- orthorhombic K2AuBi in Cmcm, #63: PET-OMAD-S (machine-learned potential) atomic volume 34.2 Å^3/atom
- Ca4P2ClBr in P2/m: GAM atomic volume 27.1 Å^3/atom
- orthorhombic TaNb2Au6In3 in Cmmm, #65: HSEsol atomic volume 17.9 Å^3/atom
- tetragonal Rh2ZnAl in P4/mmm, #123: BEEF-vdW atomic volume 13.8 Å^3/atom
- rhombohedral SrMgAl2 in R3m, #160: optPBE-vdW atomic volume 27.6 Å^3/atom
- AgSbO3 in C2/m: r2SCAN+D4 atomic volume 14.0 Å^3/atom; vs measured: AgSbO3 (Fd-3m): volume 13.44 Å³/atom (298 K, diffraction)
- WV4 in P-1: DFT-r2SCAN atomic volume 13.8 Å^3/atom
- rhombohedral V3IrGeSi3 in R3, #146: PET-OMat-S (machine-learned potential) atomic volume 13.7 Å^3/atom
- monoclinic AsSb3Se4Te2 in Pm, #6: rVV10 atomic volume 29.3 Å^3/atom
- cubic Rb2AgAlI6 in Fm-3m, #225: SevenNet-l3i5 (machine-learned potential) atomic volume 40.0 Å^3/atom
- tetragonal HfPtPdAu in I-4m2, #119: DFT-r2SCAN atomic volume 16.6 Å^3/atom
- alpha-Li2O, +3% [001] uniaxial strain: BLYP atomic volume 8.6 Å^3/atom; vs measured: unstrained Li2O (Fm-3m): volume 8.19 Å³/atom (diffraction)
- NiCu3Ag2 in P-3m1, +1% uniaxial strain along [0001]: DFT-r2SCAN atomic volume 13.4 Å^3/atom
- orthorhombic Pt3Au in Cmmm, #65: DFT (LDA) atomic volume 15.2 Å^3/atom
- Ru3CuSi2 in P4/mmm: DFT-r2SCAN atomic volume 12.5 Å^3/atom
- orthorhombic HfZrAu2Al2 in Amm2, #38: DFT-r2SCAN atomic volume 18.5 Å^3/atom
- orthorhombic Mg6InAl in Amm2, #38: PET-OMAD-S (machine-learned potential) atomic volume 21.4 Å^3/atom
- monoclinic KTiO3 in C2/m, #12: DFT-HSE06 atomic volume 12.3 Å^3/atom
- orthorhombic ZnSn2O5 in Cmcm, #63: DFT-HSE06 atomic volume 13.0 Å^3/atom
- TiNi5 in Cmmm: HSE03 atomic volume 11.1 Å^3/atom
- tetragonal Zr2InZn in P4/mmm, #123: DFT (LDA) atomic volume 18.9 Å^3/atom
- monoclinic TiPtS2Se2 in Cm, #8: PET-MAD-S 1.6+D3(BJ) (machine-learned potential) atomic volume 20.4 Å^3/atom
- hexagonal Ag4Pt2GaGe in P-6m2, #187: DFT-PBEsol atomic volume 17.1 Å^3/atom
- tetragonal SrCaO2 in I4_1/amd, #141, -3% [110] uniaxial strain: DFT-PBEsol atomic volume 15.0 Å^3/atom
- trigonal MgCd5Te6 in P3m1, #156: DFT-r2SCAN atomic volume 35.0 Å^3/atom
- trigonal ScInAlN3 in P3m1, #156, at 8 GPa: PET-OMAD-S (machine-learned potential) atomic volume 10.3 Å^3/atom
- NiAg8 in I4/mmm: EAM (force field) atomic volume 16.6 Å^3/atom
- orthorhombic PbSi3CGe3 in Pmm2, #25, +1.2% (100) biaxial strain: DFT-HSE06 atomic volume 20.6 Å^3/atom
- trigonal In4Bi in P-3m1, #164: r2SCAN+SOC atomic volume 28.1 Å^3/atom
- hexagonal Zr3Ti3CuSe2 in P-62m, #189: r2SCAN+rVV10 atomic volume 17.4 Å^3/atom
- trigonal BaCa2P2 in P-3m1, #164, +3% [11-20] uniaxial strain: MACE-MPA-0 (machine-learned potential) atomic volume 30.9 Å^3/atom
- RbK3Na2As2 in P3m1: r2SCAN-L atomic volume 33.2 Å^3/atom